{"compound": "CsAgO (cesium silver oxide)", "space_group": "I4/mmm", "method": "r²SCAN", "ion-clamped dielectric constant": 3.67, "lowest zone-centre optical mode frequency [cm-1]": 35, "max. Gamma-point phonon frequency (incl. LO/TO splitting) [cm-1]": 535}
{"compound": "Fe2NiB (iron nickel boride)", "space_group": "I-4", "method": "r²SCAN", "E_f [eV per atom]": -0.16}
{"compound": "CdCu2GeTeS3", "space_group": "Cm", "system": "temperature: 600, carriers: holes, doping: 19", "method": "r²SCAN", "AMSET hole mobility along the second-best axis at 600 K [cm²/(V s)]": 12, "relative contribution of polar optical phonons to hole scattering in the pure crystal at 600 K [%]": 90, "intrinsic hole–polar-phonon scattering rate at 600 K [per ps]": 106.1, "AMSET carrier mobility at a p-type doping level of 10¹⁹ cm⁻³ and T = 600 K [cm²/(V s)]": 13, "AMSET electrical conductivity at 600 K for a hole concentration of 10¹⁹ cm⁻³ [S/cm]": 20, "p-type PF_max (AMSET, best axis, 600 K) [μW/(cm K²)]": 40.8}
{"compound": "dicesium pentasulfide", "space_group": "P212121", "method": "r2SCAN+rVV10", "mean atomic volume [Å3/atom]": 31.2, "expt.": "volume 31.99 Å³/atom (diffraction)"}
{"compound": "Ho4BS3", "space_group": "R-3m", "method": "r²SCAN", "E_f [eV per atom]": -1.79}
{"compound": "In2SnTe", "space_group": "I-42d", "method": "r2SCAN+rVV10", "r2SCAN-BTE phonon thermal conductivity at room temperature, maximised over all directions [W/(m K)]": 4.13}
{"compound": "magnesium monoxide", "space_group": "Fm-3m", "method": "the Bethe-Salpeter equation (on r2SCAN's bands, from G0W0's gap)", "calculated first bright exciton energy (based on the G0W0 gap) [eV]": 7.67}
{"compound": "YMoO3 (yttrium molybdenum oxide)", "space_group": "Pnma", "method": "r2SCANh", "calculated energy band gap [eV]": 2.53}
{"compound": "intermetallic FeCo4Ga", "space_group": "C2/m", "system": "(11-2) face", "method": "r²SCAN", "surface energy γ [J/m²]": 2.15}
{"compound": "intermetallic Mg2MnGa6", "space_group": "R-3m", "method": "r²SCAN", "mean atomic volume [Å3/atom]": 17.8}
{"compound": "calcium metagermanate", "space_group": "R-3", "method": "HSE", "calculated minimum direct energy gap [eV]": 6.15}
{"compound": "intermetallic Ho3Cu6Sn5", "space_group": "Immm", "method": "r²SCAN", "E_f [eV per atom]": -0.42}
{"compound": "C40 niobium disilicide", "space_group": "P6222", "method": "anisotropic Eliashberg theory in r2SCAN", "Tc (anisotropic Eliashberg, r2SCAN, any SOC correction included) [K]": 0.2}
{"compound": "intermetallic TcIn", "space_group": "I4/mmm", "method": "linear response in r2SCAN", "electron-phonon coupling constant": 0.35}
{"compound": "Hf3SnO8 (hafnium tin oxide)", "space_group": "P2", "method": "DD-r2SCANH with spin-orbit coupling", "calculated energy band gap [eV]": 6.53}
{"compound": "intermetallic NdFe2Al", "space_group": "Pmma", "system": "(001) face", "method": "r2SCAN+rVV10", "work function φ [eV]": 3.34}